Computed values

At the DD-RSH-CAM level, an In atom occupying a Li lattice site (site 1 of 3) in rhombohedral Li7TaO6 (R3) (1 in 14) (remark: doubtful) shows a calculated widest gap near the Fermi level of 4.042 eV. When undoped Ca3Mn2O7 (Cmc21) is measured, the band gap is 1.29 eV (polycrystal, 295 K, diffuse reflectance). According to HSE, Al substituting for Mn in Ca3Mn2O7 (Cmc21) (12.5% Al) (remark: not the ground state) has a calculated widest gap near the Fermi level of 1.300 eV, a calculated gap between filled and empty levels of 0.000 eV, a net spin moment of the cell of 20 μB and a largest spin moment on one atom of 2.887 μB. According to HSE06+D3(BJ), a neutral Mg monovacancy (site 1 of 2) in monoclinic Mg2Sn3ZnO6 (Pm) (24-atom cell) (remark: doubtful: the moment doesn't fit the electron count, so bands are partly filled on this k-mesh) has a calculated widest gap near the Fermi level of 0.834 eV, a calculated gap between filled and empty levels of 0.000 eV, a net spin moment of the cell of 1 μB and a largest spin moment on one atom of 0.210 μB. At the HISS level, AlIn8As9 (Cm) (middle pair) shows a calculated widest gap near the Fermi level of 0.974 eV and a calculated gap between filled and empty levels of 0.974 eV. As measured, undoped AgInO2 (α, delafossite, R-3m) has a band gap of 1.92 eV. According to HSE, a Se atom occupying an Ag lattice site in delafossite silver indium oxide (1 in 16) (remark: doubtful) has a calculated widest gap near the Fermi level of 0.750 eV and a calculated gap between filled and empty levels of 0.750 eV. According to LAK, an isolated sheet of ordered W0.4Mo0.6Se2 has a calculated widest gap near the Fermi level of 1.690 eV and a calculated gap between filled and empty levels of 1.690 eV. At the HSE level, a neutral Zn monovacancy (4-fold site) in rhombohedral ZnV2O4 (R3m) (28-atom cell) shows a calculated widest gap near the Fermi level of 0.513 eV, a calculated gap between filled and empty levels of 0.513 eV, a net spin moment of the cell of 14 μB and a largest spin moment on one atom of 1.644 μB. According to HSE, a neutral Si-on-Sn antisite defect in trigonal ordered Si0.5Ge0.25Sn0.25 (P-3m1) (32-atom cell) has a calculated widest gap near the Fermi level of 0.567 eV and a calculated gap between filled and empty levels of 0.567 eV.